DFT results

- monoclinic HfO2 (P2_1/c): DFT-HSE06 calculated E_g^dir 5.763 eV [expt.: smallest direct gap = 5.61 eV (monoclinic, powder, 300 K, diffuse reflectance)]
- ZnSnBr6 (R3), atomically thin sheet, 2-layer slab: HSE06@PBE calculated E_g^dir 3.034 eV